First-principles data

PBEsol run on Ni6CoMn (space group P4/mmm), -3% uniaxial strain along [110] finished: lattice constant a = 3.432 Å, lattice constant c = 7.122 Å, density = 9.229 g/cm³, mean distance to the nearest neighbour = 2.391 Å, shortest distance from Mn to its first shell of neighbours = 2.391 Å, longest distance from Mn to its first shell of neighbours = 2.500 Å
PBE run on CoCu (space group R-3m), +1.5% uniaxial strain along [11-20] finished: volume = 11.5 Å³/atom
PBE run on elpasolite Cs2LiYCl6 (space group Fm-3m), at 1.5 GPa finished: lattice constant a = 10.38 Å, density = 3.406 g/cm³, mean distance to the nearest neighbour = 2.795 Å, shortest distance from Li to its first shell of neighbours = 2.570 Å, longest distance from Li to its first shell of neighbours = 2.570 Å, change in volume = -6.305 %; vs experimental value: Cs2LiYCl6 (Fm-3m) at ambient pressure: density = 3.31 g/cm³; Cs2LiYCl6 (elpasolite (cubic K2NaAlF6 type), Fm-3m) at ambient pressure: a = 10.479 Å (powder X-ray diffraction)
B3LYP run on SiO2 (space group P1) finished: calculated smallest direct gap = 7.705 eV; vs experimental value: SiO2 (P42/mnm): optical gap = 8.75 eV (single crystal, 290 K, optical absorption threshold)
TASK run on SnPbSSe (space group R3m), +2.25% shear strain between [1-100] and [0001] finished: calculated band gap = 0.82 eV
optB86b-vdW run on ordered Zr0.5Ti0.5Ge (space group P2/m) finished: energy of formation = -0.57 eV/atom
rigid-ion Morse (force field) run on Li2O (space group Fm-3m), +3.6% biaxial strain in the (110) plane, other dimensions held (remark: without LO-TO splitting) finished: top optical phonon = 479 cm-1; vs experimental value: unstrained Li2O (antifluorite, Fm-3m): highest zone-centre phonon = 520 cm⁻¹ (powder, Raman spectroscopy)
r2SCAN run on ordered Zr0.5Hf0.5O2 (space group P21212) finished: volume = 12.3 Å³/atom
LAK run on cubic perovskite CsCaBr3 (space group Pm-3m) finished: mean electron mass = 0.35 m_e
MACE-MPA-0 (machine-learned potential) run on AlCo2Si2 (space group P-3m1) finished: volume = 12.4 Å³/atom
r2SCAN run on NbTi3O8 (space group Cm) finished: density of states within about 0.4 eV of the Fermi level = 0.339 states/eV per atom
PBEsol run on LaScNb2O8 (space group I-4), +3% uniaxial strain along [001], other dimensions held (remark: doubtful) finished: mean electron mass = 3.22 m_e